CrFe2MoTi4 (space group P4/mmm) by PET-OMat-S (machine-learned potential) => atomic volume 14.1 Å^3/atom
stannic sulfide, free-standing 2D crystal, biaxial in-plane strain ε = +2.4% by LDA => VBM depth below vacuum 7.06 eV
molybdenum(III) chloride (space group Pm-3m) by LDA => average DOS within approximately ±0.2 eV of the Fermi level 1.095 states/eV per atom, Fermi-surface average of vF 4.185 10⁵ m/s
H4SrTi (space group R-3m), at 2 GPa by GGA-PBEsol (remark: without LO-TO splitting) => highest optical phonon frequency at Γ 1570 1/cm
TiPd3 (space group I4/mmm), on the lattice of VPd3 by AM05 => average DOS within approximately ±0.2 eV of the Fermi level 0.528 states/eV per atom, Fermi-surface average of vF 3.544 10⁵ m/s
RbLiH2Br2Cl2 (space group C2), C2 order with 44% unlike pairs by GGA-PBEsol => heat of formation -1.18 eV/atom
Sc2IrNi2Pt (space group C2/c), +3.38% shear strain between [001] and [010] by HISS => average DOS within approximately ±0.4 eV of the Fermi level 0.546 states/eV per atom, strain energy 4.085 meV atom⁻¹, shear stress τ 2.550 GPa
cobalt metal (space group P4_132) by r²SCAN => atomic volume 10.9 Å^3/atom; vs experiment: Co (Fm-3m): volume = 11.17 Å³/atom (diffraction)
BaBi2SrZn (space group Cmc2_1) by MACE-MPA-0 (machine-learned potential) => incompressibility 26 GPa
Pd2Sc (space group Fd-3m) by GGA-PBEsol (remark: doubtful: two programs disagree under PBEsol) => heat of formation -0.69 eV/atom
zincblende GeSi, +1% [001] uniaxial strain by GFN1-xTB (tight binding) => atomic volume 23.2 Å^3/atom
AtCl2F3Si (space group Cmce), at 0.5 GPa by rVV10 => hole effective mass (harmonic mean over directions) 1.209 m_e
lutetium(III) phosphate (space group I4_1/amd), in the LuSbO4 lattice by HSE => strong-absorption onset (α = 10 μm⁻¹) 7.085 eV, optical reflectivity at a wavelength of 589 nm 6.777 %, index of refraction at 589 nm 1.704, imaginary part of the refractive index at 589 nm 0.000, index of refraction at 193 nm 2.030, imaginary part of the refractive index at 193 nm 0.005
FeMn2Ni2Pt (space group P3m1) by GGA-PBEsol => heat of formation 0.02 eV/atom
1T-titanium disulphide by r2SCAN+D3(BJ) => incompressibility 44 GPa; vs experiment: bulk modulus = 45.9 GPa (by x-ray diffraction under pressure)
AsCsNa2 (space group R3m) by GGA-PBEsol => atomic volume 36.1 Å^3/atom
trititanium tetranitride (space group Pnma) by HSEsol+SOC => atomic volume 9.6 Å^3/atom
CoSnNi6 (space group P4/mmm) by rSCAN (remark: doubtful: it includes the strain energy of another functional's geometry) => heat of formation -0.05 eV/atom
AgCs2CuTe2 (space group P-6m2) by GGA-PBEsol => density 5.567 g/cm^3, mean NN distance 3.062 angstrom, length of lattice vector a 4.618 angstrom, lattice parameter c 11.18 angstrom, mean Cs-site bond distance (CN = 12) 3.863 angstrom
P2-type sodium cobalt oxide by r²SCAN => atomic volume 9.3 Å^3/atom
InAl3AsSb3 (space group P3m1) by r²SCAN => calculated Eg (direct) 0.648 eV
Al6Ni5 (space group Immm), biaxially strained by -1% in the (001) plane by PET-OMat-S (machine-learned potential) => strain energy 2.280 meV atom⁻¹, mean in-plane normal stress in the tension-positive convention -2.941 GPa
CrMnV2 (space group P4/mmm) by PET-OMat-S (machine-learned potential) => modulus of rigidity (Hill average) 86.68 GPa, VRH-averaged elastic modulus E 229.9 GPa, elastic stiffness c11 328.9 GPa, elastic stiffness c12 202.0 GPa, elastic stiffness c13 131.4 GPa, elastic stiffness c33 400.4 GPa
Co3Fe3Mn (space group Fmm2), -1.2% [010] uniaxial strain by HSE => average DOS within approximately ±0.2 eV of the Fermi level 0.272 states/eV per atom, degree of spin polarisation around EF -15.66 %, highest spin moment of any atom 3.783 μB
AlLi2Pd (space group F-43m) by GGA-PBEsol => density 4.446 g/cm^3, mean NN distance 2.614 angstrom, length of lattice vector a 6.037 angstrom, mean Pd-site bond distance (CN = 8) 2.614 angstrom; vs experiment: a = 6.033 Å (diffraction)
Ba3HfMn2O9 (space group P3m1) by HSE => heat of formation -2.65 eV/atom
CoNb6 (space group I4/mmm), -0.75% [001] uniaxial strain by PET-MAD-S 1.6 (machine-learned potential) => strain energy 0.478 meV atom⁻¹, uniaxial normal stress (compression negative) -1.150 GPa
Ge4SSeSn4Te6 (space group P-1) by AM05 (remark: doubtful: it includes the strain energy of another functional's geometry) => heat of formation -0.21 eV/atom
molybdenum oxide dibromide (space group C2/m), biaxially strained by +3.6% in the (100) plane by r2SCAN+rVV10 => average DOS within approximately ±0.2 eV of the Fermi level 0.423 states/eV per atom, strain energy 43.66 meV atom⁻¹, mean in-plane normal stress in the tension-positive convention 8.507 GPa
AlMg2Y3 (space group P-3m1) by GGA-PBEsol => atomic volume 25.0 Å^3/atom
W7Co6 (space group R-3m) by LDA => average DOS within approximately ±0.4 eV of the Fermi level 0.913 states/eV per atom
W2MoVTe8 (space group P3m1), -1.5% biaxial strain in the (0001) plane by r2SCAN+rVV10 => strain perpendicular to the (0001) plane 0.779 %